Simulation summary

WC run on InVCGe, sheet finished: D(E) averaged from about 0.4 eV below to about 0.4 eV above EF = 0.546 states/eV per atom
r²SCAN run on In1 Mg8 (space group I4/mmm), neutral missing Mg atom (VMg) (next to 2 In and 10 Mg), 27-atom supercell, Mg-rich conditions finished: formation energy = 0.84 eV
optPBE-vdW run on Rh1 S3 Sb1, substitutional Ni impurity at the Rh site (NiRh) in a sheet, substituted fraction x = 1/8 (remark: doubtful: the moment doesn't fit the electron count, so bands are partly filled on this k-mesh) finished: net spin magnetisation per cell = 1.5 μB, highest spin moment of any atom = 1.046 μB
HSEsol run on MnB2TiO6 (space group R-3), neutral H interstitial, 40-atom cell finished: theoretical widest DOS gap near the Fermi level EF = 1.437 eV, theoretical energy of the lowest unoccupied state relative to the highest occupied state = 1.032 eV, net spin magnetisation per cell = 21 μB, highest spin moment of any atom = 4.450 μB
HISS run on Hf1 N1 (10-10) (space group P63/mmc), t_film = 13.5 Å (remark: doubtful: it includes the strain energy of another functional's geometry) finished: E_surf = 2.22 J/m2
PET-OMAD-S (machine-learned potential) run on Al3 In1 P3 Sb1 (11-20) (space group R3m), t_film = 10.1 Å finished: E_surf = 0.71 J/m2
r2SCAN+D3(BJ) run on Br1 I1 S2 Sc2, neutral missing Sc atom (VSc) (next to 2 I and 4 S) in a sheet, 36-site supercell finished: net spin magnetisation per cell = 1 μB, highest spin moment of any atom = 0.161 μB
SevenNet-l3i5 (machine-learned potential) run on Nb4W3Mo2 (space group P-3m1) finished: K0 = 223 GPa
HISS run on Ni1 Si2 Zr1 (space group Cmcm) finished: D(E) averaged from about 0.2 eV below to about 0.2 eV above EF = 0.148 states/eV per atom
PET-OMat-S (machine-learned potential) run on Co1 Mo1 Ti1 V1 (space group F-43m), neutral missing Ti atom (Va_Ti), 32-atom simulation cell, with respect to the elemental phases finished: formation energy = 3.24 eV
HSE06+D3(BJ) run on Mo1 S3 Se1 W1 (space group C2/m), sheet, thickness of 3 layers finished: theoretical Eg (direct) = 1.958 eV, directionally averaged hole effective mass (harmonic mean) = 0.768 m₀
PBEsol run on Mn1 Si1 Sr1, (100) film, thickness t ≈ 10 Å (ordered-cell indices), La substitution at the outermost Sr sites (remark: doubtful) finished: average nearest-neighbor distance = 2.531 Å, separation of the outermost nuclei along the surface normal = 7.358 Å, substituent–host nearest-neighbor distance in the film = 2.860 Å
HSE06 run on Ag1 Au6 Bi5 In4 (space group Fmmm) finished: ΔHf = 0.05 eV/atom
MS1 run on ordered Sn0.5Ge0.4Si0.1 (space group Cm), neutral antisite Si on the Sn sublattice (SiSn) (site 4 of 5), 30-site supercell finished: D(E) averaged from about 0.4 eV below to about 0.4 eV above EF = 0.062 states/eV per atom
PBEsol run on F1 Nd1 Se1 (space group P4/nmm) finished: length of lattice vector a = 3.992 Å, unit-cell edge length c = 7.029 Å; vs expt.: a = 4.02 Å (powder XRD)
r²SCAN run on Cl6 Fr2 Si1 (space group Fm-3m), substitutional I impurity at the Cl site (ICl), substituted fraction x = 1/24 finished: theoretical widest DOS gap near the Fermi level EF = 3.071 eV, theoretical energy of the lowest unoccupied state relative to the highest occupied state = 3.071 eV
PET-MAD-S 1.6+D3(BJ) (machine-learned potential) run on Cd2 Pb2 S5 Sn1 (space group Cm) finished: ΔHf = -0.70 eV/atom
PET-OMAD-S (machine-learned potential) run on Ir1 Rh5 V2 (space group Amm2) finished: mean atomic volume = 13.2 Å^3/atom
MACE-MPA-0 (machine-learned potential) run on CdHg4Se2Te3 (space group R3m) finished: ΔHf = -0.25 eV/atom
PBE0 run on Ag2 Ba1 S2 Se2 Sn1 (space group C2), substitutional Te impurity at the Se site (TeSe), substituted fraction x = 1/8 finished: theoretical widest DOS gap near the Fermi level EF = 1.842 eV, theoretical energy of the lowest unoccupied state relative to the highest occupied state = 1.842 eV
SCAN+rVV10 run on Br4 Cl2 K2 Nb1 (110) (space group C2/m), t_film = 11.7 Å finished: D(E) averaged from about 0.2 eV below to about 0.2 eV above EF = 1.187 states/eV per atom
rVV10 run on Pt4S2Se3Te3 (space group P1), neutral S interstitial, 24-atom cell finished: D(E) averaged from about 0.4 eV below to about 0.4 eV above EF = 0.329 states/eV per atom
GAM run on F5 Rb2 Ti1 (space group Immm) finished: magnetic moment = 0.12 Bohr magnetons per atom
r²SCAN run on Co1 Mn5 Ni4 (space group P4/m) finished: magnetic moment = 2.39 Bohr magnetons per atom
PBEsol+DMFT run on ordered Zr1.75Ti0.25O (space group P3m1) finished: highest long-lived on-site d-electron moment in the paramagnetic (PM) phase = 0.077 μB, highest instantaneous on-site magnetic moment of the d electrons = 1.473 μB, ratio of the quasiparticle effective mass to the band mass = 1.036
PBEsol run on As2 Pb1 Pd7 (space group Fmmm) finished: mean atomic volume = 16.4 Å^3/atom
r²SCAN run on Ca1 O2 Y2 (101) (space group I4/mmm), t_film = 11.3 Å finished: theoretical VBM–CBM gap = 0.00 eV
r²SCAN run on Au1 K5 O2 Te1 (space group P4/mmm) finished: length of lattice vector a = 5.381 Å, unit-cell edge length c = 9.231 Å
HSE06 run on Pd5S2 (space group C2/c) finished: D(E) averaged from about 0.4 eV below to about 0.4 eV above EF = 0.384 states/eV per atom
HSE06 run on Y5SnSe4 (space group I4/m) (remark: doubtful: it includes the strain energy of another functional's geometry) finished: ΔHf = -1.79 eV/atom
r²SCAN run on Ba1 P4 Pd2 (space group I4/mmm), substitutional O impurity at the P site (OP), substituted fraction x = 1/16 finished: energy of substitution = -0.56 eV
MEAM (force field) run on Co4Pd3 (space group Immm), (110) surface, 10.5 Å film finished: E_surf = 1.75 J/m2